Simulation summary

Calculations on inverse perovskite La₃InN with DFT-LDA yield a D(E) averaged from about 0.2 eV below to about 0.2 eV above EF of 0.529 states/eV per atom.

Calculations on NbRuCo2 (P4/mmm) with SevenNet-l3i5 (machine-learned potential) yield an enthalpy of formation of -0.15 eV atom⁻¹.

Calculations on D022 VAl₃ (I4/mmm) (+4.5% strain applied along the [110] axis) with r²SCAN+D3(BJ)-ATM (remark: doubtful) yield a D(E) averaged from about 0.2 eV below to about 0.2 eV above EF of 0.167 states/eV per atom.

With LAK, we obtain for rock-salt LiCl a calculated E_gap of 7.78 eV. Experimentally, it has a band gap of 9.4 eV (rock salt, mostly low-temperature values).

Calculations on B₂NP (Cm) with GFN1-xTB (tight binding) yield a lowest Γ-point phonon frequency excluding acoustic modes (imaginary reported as negative) of 260.9 cm-1.

Calculations on wolframite-type ScTaO₄ with PET-OMAD-S (machine-learned potential) (remark: without LO-TO splitting) yield a highest Γ-point phonon frequency of 808 cm-1.

With GGA-PBE, we obtain for rock-salt SrTe (Fm-3m) (-3% uniaxial strain along [001], other dimensions held) a calculated Eg^dir of 2.360 eV. As measured, unstrained SrTe (Fm-3m) has a smallest direct gap of 3.6 eV (optical spectroscopy).

With GGA-PBEsol, we obtain for Pt₂Ga₃ (P3̄m1) a volume per atom of 16.3 Å³/atom. As measured, Pt2Ga3 (P-3m1) has a volume of 15.95 Å³/atom (diffraction).

With GGA-PBEsol, we obtain for PbTiO₃ (P4mm) ((001) plane strained biaxially by +2.25%) (remark: without LO-TO splitting) a highest Γ-point phonon frequency of 598 cm-1. In the lab, unstrained PbTiO3 (tetragonal, P4mm) shows a highest zone-centre phonon of 794 cm⁻¹ (single crystal, A1(LO3) mode, Raman).

With HSE06@PBE, we obtain for zinc-blende AlP a calculated E_gap of 2.30 eV. Measurements on AlP (F-43m) find a band gap of 2.43 eV.

With r²SCAN, we obtain for GaAlSb₂ (P4̄m2) ((001) in-plane biaxial strain of +2.25%, no out-of-plane cell relaxation) a calculated E_gap of 0.59 eV.

With GLLB-SC, we obtain for rock-salt SrO (Fm3̄m) an electron effective mass of 0.57 m_0. Experimentally, it has an electron mass of 0.77 m_e (polaron, Hall mobility).